First-principles data

r²SCAN run on magnesium selenide (MgSe) in P4₃32 finished: r2SCAN high-frequency relative permittivity = 2.85; vs experimental value: MgSe (rock salt, Fm-3m): electronic permittivity 5.9
r²SCAN run on Rb2NaScSb2 in P-4m2 finished: theoretical density = 3.70 g cm⁻³, E_hull (compound itself excluded from the hull) = 73 meV atom⁻¹, crystal binding energy relative to isolated atoms = 2.71 eV atom⁻¹
r2SCAN+rVV10 run on BiRhSe₂S in Pnma finished: theoretical density = 7.49 g cm⁻³, crystal binding energy relative to isolated atoms = 3.87 eV atom⁻¹
GGA-PBE run on ordered Cs₀.₅Rb₀.₅Cl in R-3m finished: computed energy gap = 4.82 eV
r²SCAN run on Mn₃Ni₂Al in P4/mmm finished: theoretical density = 6.63 g cm⁻³, E_hull (compound itself excluded from the hull) = 29 meV atom⁻¹, crystal binding energy relative to isolated atoms = 4.07 eV atom⁻¹, D(EF) = 0.59 per eV per atom
r²SCAN run on α-dipotassium carbonate finished: theoretical density = 2.35 g cm⁻³, E_hull (compound itself excluded from the hull) = 15 meV atom⁻¹, crystal binding energy relative to isolated atoms = 4.87 eV atom⁻¹; vs experimental value: K2CO3 (P21/c): density 2.43 g/cm³ (298 K)
r²SCAN run on Hf₂RuPt in Fm-3m finished: theoretical density = 15.44 g cm⁻³, E_hull (compound itself excluded from the hull) = 206 meV atom⁻¹, crystal binding energy relative to isolated atoms = 7.01 eV atom⁻¹, D(EF) = 0.78 per eV per atom
r²SCAN run on Er5Ga3 in P63/mcm (remark: 4f moments left out) finished: magnetic moment = 0.10 μB/atom
PBEsol, at 300 K with vibrations run on dolomite-type SrSn(BO3)2 in R-3 finished: PBEsol volume at 300 K including vibrational effects = 11.99 Å³ per atom; vs experimental value: volume 11.82 Å³/atom (diffraction)
r2SCAN+U run on Ca₂Ni₃Mn₂O₁₂ in P-1 finished: computed lowest direct bandgap = 1.42 eV
r²SCAN run on Lu₆Co₆Ni₁₆Al in R-3m finished: V/N = 13.5 Å³ per atom
r2SCAN+rVV10 run on Ba2TeCl3 in P-1 finished: V/N = 33.6 Å³ per atom
HSE run on tetragonal samarium vanadate in I4₁/amd (remark: 4f levels left out) finished: computed lowest direct bandgap = 4.51 eV
r2SCAN+rVV10 run on Cs₂SrCl₄ in I4/mmm finished: magnetic moment = 0.00 μB/atom
r2SCAN+rVV10 run on BaNi₂BeGe in Pnma finished: theoretical density = 5.80 g cm⁻³, E_hull (compound itself excluded from the hull) = 218 meV atom⁻¹, crystal binding energy relative to isolated atoms = 4.29 eV atom⁻¹, D(EF) = 0.37 per eV per atom
r²SCAN run on PuVO₄ in I4₁/amd finished: site magnetic moment (max.) = 4.34 μ_B, Js = 0.00 T, lowest energy among non-FM spin configurations, referenced to FM = -10 meV per magnetic atom
r²SCAN run on BiB₂AsO₆ in P1 finished: heat of formation = -1.93 eV atom⁻¹
GGA-PBEsol run on CaAl₂P₂ in P6₃/mmc finished: V/N = 21.0 Å³ per atom
r²SCAN run on YPtIn4 in Cmcm finished: V/N = 23.0 Å³ per atom
r²SCAN run on LiYb₂Cl₅ in C2/c finished: magnetic moment = 0.00 μB/atom
r²SCAN run on Y₄Rh₄Si₇ in Imm2 finished: V/N = 18.0 Å³ per atom
r²SCAN run on NaGdSiSe₄ in Pnma finished: heat of formation = -1.30 eV atom⁻¹
r2SCAN, from the elastic constants run on RbCuSb₂Te₄ in Cmcm finished: longitudinal elastic wave velocity of the polycrystalline aggregate = 2.93 km/s, polycrystalline shear wave velocity vs = 1.54 km/s, Debye characteristic temperature from elastic data = 153 K
r2SCAN+U run on FeVO₃(OH) in Cc finished: theoretical density = 4.50 g cm⁻³, E_hull (compound itself excluded from the hull) = 40 meV atom⁻¹